PET-OMat-S (machine-learned potential) predicts that Cr1 Mn2 Rh12 Ti1 (space group I4/mmm, #139) has a formation energy of -0.24 eV/atom.

PBEsol+D4 gives Cs1 H1 Te1 (space group P2₁/m, #11) (remark: without LO-TO splitting) a highest zone-center phonon frequency of 1999 cm-1.

DFT-HSE06 predicts that O6 Sb2 Se1 (space group Ccce, #68) has an onset of strong absorption (10 per μm) of 3.689 eV, a reflectance at 589 nm of 19.12 %, a refractive index at 589 nm of 2.554, an extinction coefficient at 589 nm of 0.000, a refractive index at 193 nm of 2.702 and an extinction coefficient at 193 nm of 1.637.

SevenNet-0 (machine-learned potential) predicts that Ag2 Al1 In1 O4 (space group P2/m, #10) (remark: without LO-TO splitting) has a highest zone-center phonon frequency of 591 cm-1.

PET-OMat-S (machine-learned potential) predicts that Mn1 Rb1 Se2 (space group I4̄m2, #119) has a formation energy of -0.70 eV/atom.

MS-B86bl gives MnIrCoAl (space group P4/nmm) (+0.8% uniaxial strain along [001]) a theoretical band gap of 0.00 eV.

SCAN+rVV10 gives Al1 K1 Te2 (space group Immm, #71) a formation energy of -0.80 eV/atom.

DFT-PBEsol gives Ta3NbSi2 (space group Cmcm) a formation energy of -0.61 eV/atom.

DFT-HSE06 gives Ag1 Co2 Ni1 (space group P2₁/m, #11) (remark: doubtful: the cell isn't fully relaxed) a theoretical band gap of 0.00 eV.

HSE06+D3(BJ) predicts that C₆H₄S₄ (space group P2₁/c, #14) (at 1.5 GPa) has a volume of 12.3 Å³/atom. Experiment gives C6H4S4 (P21/c) at ambient pressure a volume of 13.96 Å³/atom (150 K, diffraction).

DFT-PBEsol gives H6 Sn1 Ti1 (space group Fm3̄m, #225) a formation energy of 0.36 eV/atom.

DFT (LDA) gives Ga4 Sc1 Zr1 (space group P6/mmm, #191) a density of states within about 0.2 eV of the Fermi level of 0.297 states/eV per atom.